DFT results

| crystal | symmetry | case | method | result | experimental value |
|---|---|---|---|---|---|
| AlZnZr2 | #139 | - | DFT-r2SCAN | lattice constant a 4.335 Å; c lattice constant 8.001 Å; density 6.069 g/cm3; mean NN distance 2.950 Å | - |
| alpha-magnesium sesquicarbide | - | biaxially strained by -1.2% in the (001) plane | DFT-r2SCAN | lattice constant a 5.200 Å; unit-cell edge length b 6.326 Å; c lattice constant 3.756 Å; density 2.275 g/cm3; mean NN distance 1.663 Å; shortest center-to-vertex distance in the C coordination polyhedron 1.321 Å | Mg2C3 (Pnnm): a = 5.279 Å (powder X-ray diffraction, on the paper's own axes); unstrained Mg2C3 (Pnnm): density = 2.204 g/cm³ (X-ray) |
| Al3PAs2 | I-4m2 | at 3 GPa | DFT-r2SCAN | lattice constant a 3.922 Å; c lattice constant 16.61 Å; density 3.402 g/cm3; mean NN distance 2.391 Å; shortest center-to-vertex distance in the P coordination polyhedron 2.364 Å; maximum distance from P to its first-shell neighbors 2.364 Å | - |
| AlSiCN | P3m1 | - | DFT-r2SCAN | lattice constant a 3.091 Å; c lattice constant 5.022 Å; density 3.241 g/cm3; mean NN distance 1.846 Å | - |
| Pd2MgCa2 | #71 | biaxially strained by +0.8% in the (001) plane | DFT-r2SCAN | lattice constant a 4.344 Å; unit-cell edge length b 5.952 Å; c lattice constant 8.832 Å; density 4.614 g/cm3; mean NN distance 2.845 Å; shortest center-to-vertex distance in the Ca coordination polyhedron 3.087 Å | - |
| Ga3BN2As2 | #8 | - | DFT-r2SCAN | lattice constant a 12.78 Å; unit-cell edge length b 3.449 Å; c lattice constant 5.962 Å; density 5.660 g/cm3; mean NN distance 1.910 Å; ∠(a, c) of the conventional cell 117.4 degrees | - |
| ZnTl2MgF6 | #225 | - | DFT-HSE06 | lattice constant a 8.269 Å; density 7.195 g/cm3; mean NN distance 2.226 Å; average distance from Tl to its 12 nearest neighbors 2.924 Å | - |
| In2CuAuSe4 | #82 | - | DFT-r2SCAN | lattice constant a 5.919 Å; c lattice constant 11.90 Å; density 6.423 g/cm3; mean NN distance 2.495 Å | - |
| potassium hexafluorotantalate (KTaF6) | #148 | - | DFT-r2SCAN | lattice constant a 6.435 Å; c lattice constant 15.77 Å; density 2.943 g/cm3; mean NN distance 1.999 Å; smallest separation between any tantalum atom and another atom 1.907 Å | - |
| digallium pentatelluride (Ga2Te5) | #87 | - | DFT-r2SCAN | lattice constant a 8.139 Å; c lattice constant 6.917 Å; density 5.635 g/cm3; mean NN distance 2.707 Å; shortest center-to-vertex distance in the Ga coordination polyhedron 2.652 Å; maximum distance from Ga to its first-shell neighbors 2.652 Å | a = 7.913, c = 6.848 Å (X-ray diffraction), density = 5.85 g/cm³ (tetragonal) |
| NiPtNb2 | #65 | - | DFT-r2SCAN | lattice constant a 5.489 Å; unit-cell edge length b 5.498 Å; c lattice constant 4.018 Å; density 12.04 g/cm3; mean NN distance 2.744 Å; average distance from Ni to its 12 nearest neighbors 2.778 Å | - |
| PbSb2O6-type CaSb2O6 | P-31m | - | DFT-PBEsol | lattice constant a 5.277 Å; c lattice constant 5.020 Å; density 5.206 g/cm3; mean NN distance 2.051 Å; shortest center-to-vertex distance in the Sb coordination polyhedron 2.008 Å; maximum distance from Sb to its first-shell neighbors 2.008 Å | a = 5.23, c = 5.02 Å (PbSb2O6 type) |
| ordered BeS0.5Se0.5 | #122 | - | DFT-r2SCAN | lattice constant a 5.015 Å; c lattice constant 10.02 Å; density 3.400 g/cm3; mean NN distance 2.146 Å; shortest center-to-vertex distance in the Be coordination polyhedron 2.120 Å; maximum distance from Be to its first-shell neighbors 2.224 Å | - |
| CsSnFBr2 | P21/m | - | DFT-HSE06 | lattice constant a 8.746 Å; unit-cell edge length b 4.470 Å; c lattice constant 8.881 Å; density 4.312 g/cm3; mean NN distance 2.638 Å; ∠(a, c) of the conventional cell 107.3 degrees | - |
| CuPt3Ca2 | #166 | - | DFT-r2SCAN | lattice constant a 5.476 Å; c lattice constant 12.49 Å; density 11.20 g/cm3; mean NN distance 2.755 Å | - |
| Sr3CaBr8 | I4/mmm | -1.5% uniaxial strain along [001] | DFT-HSE06 | lattice constant a 7.369 Å; c lattice constant 14.47 Å; density 3.981 g/cm3; mean NN distance 3.139 Å; shortest center-to-vertex distance in the Br coordination polyhedron 3.122 Å; maximum distance from Br to its first-shell neighbors 3.746 Å | - |